DFT results

At the PET-MAD-S 1.6+D3(BJ) (machine-learned potential) level, LuSc₃N₄ (space group P-43m) shows an enthalpy of formation of -1.89 eV/atom.
At the PBEsol level, Pb₂CdS₂Se (space group Cm) (ε_biax = +1% in the (001) plane) (remark: doubtful) shows a one-third of the trace of the high-frequency dielectric tensor of 14.00 and a static refractive index n(0) averaged over directions of 3.742.
At the LAK level, Pb₅HgSe₆ (space group C2/m) shows a calculated E_g (direct) of 1.351 eV.
According to r2SCAN, CsScW₂O₈ (space group P-3m1) has an enthalpy of formation of -2.71 eV/atom.
At the r2SCAN level, Al₂GaAsP₂ (space group I-4m2) shows a maximum phonon frequency at Γ (simulation cell) of 449.0 cm⁻¹.
At the GW (G₀W₀@HSE06) level, La2WN4 (space group Fddd) shows a calculated E_g (direct) of 2.630 eV.
According to PBEsol, chalcopyrite AgAlSe₂ (uniaxial strain ε = -1% along [100]) has a strain-induced change in total energy of 0.262 meV per atom and a uniaxial stress (tension positive) of -0.345 GPa.
According to r2SCAN, LiNbO3-type ZnSnO3 (space group R3c) (+4.5% uniaxial strain along [1-100]) (remark: without LO-TO splitting) has a highest optical phonon frequency at Γ of 687 cm⁻¹.
According to SCAN+rVV10, Ba4H4AtCl3 (space group I4mm) has a calculated E_g of 3.53 eV.
At the PBEsol+DMFT level, TiGeSi (space group Fdd2) shows a largest long-lived d-shell local moment in the paramagnetic state of 0.000 Bohr magnetons, a max. instantaneous d moment of 1.636 Bohr magnetons and a quasiparticle mass enhancement factor m*/m_b of 1.104.
At the PET-OMat-S (machine-learned potential) level, NbRu2Al (space group Fm-3m) (+0.5% biaxial strain in the (001) plane) shows a mean atomic volume of 15.0 Å3/atom. As measured, unstrained NbRu2Al (Fm-3m) has a volume of 14.43 Å³/atom (diffraction).
At the PBEsol level, Be₂Hg₂Zn₃Te₇ (space group R3m) shows a Debye temperature from elastic constants of 203.2 K.
At the PET-OMat-S (machine-learned potential) level, Mo₃Pb (space group Pm-3n) shows a mean atomic volume of 17.3 Å3/atom.
At the PBEsol level, Au2LiZn4 (space group R-3m) shows an intrinsic resistivity at 300 K of 9.0 μΩ·cm.
At the HSE06 level, RbLiCdF₆ (space group P312) (remark: doubtful: a missing or small moment may come from starting with too little spin, or none) shows a calculated E_g of 0.00 eV.
At the HSE06 level, Ga₄N₂PAs (space group P-42m) shows a calculated E_g of 0.00 eV.